Crystal; Space group; System; Method; Result; expt.
orthorhombic intermetallic Fe2PtCo; Pmmm, orthorhombic; -; PBE; "density 11.88 g/cm³; mean distance to the nearest neighbour 2.543 Å; lattice constant a 2.739 Å; lattice constant b 3.432 Å; lattice constant c 5.440 Å; mean distance from the Co site to its 12 nearest neighbours 2.594 Å"; -
cubic intermetallic Ba4Bi3; I-43d, cubic; -; PET-OMAD-S (machine-learned potential); volume 41.4 Å³/atom; volume = 41.94 Å³/atom (diffraction)
Al4As3Sb; R3m; +2.4% biaxial strain in the (10-10) plane; PBEsol; "hole mass (harmonic mean over directions) 0.217 m_e; energy relative to the unstrained cell 11.13 meV/atom; mean in-plane stress, positive in tension 2.993 GPa"; -
Li2TiMoO6; P4/mmm; at 5 GPa; PBE; volume 11.2 Å³/atom; -
cubic intermetallic Mg3Ni2Ga; Fd-3m, cubic; -; PBE; calculated gap between filled and empty bands at the mesh's k-points, which can be wider than the band gap (0 if under 0.1 eV) 0.00 eV; -
TiNbN2; C2/m; -; PBEsol; density of states within about 0.4 eV of the Fermi level 0.428 states/eV per atom; -
tetragonal MnZnTe2 (manganese zinc telluride); P-4m2, tetragonal; (001) plane strained biaxially by -1.5%; PBEsol; strain normal to the (001) plane 1.847 %; -
MnPtNiGa; F-43m; -; PBE; net moment 1.04 μB/atom; -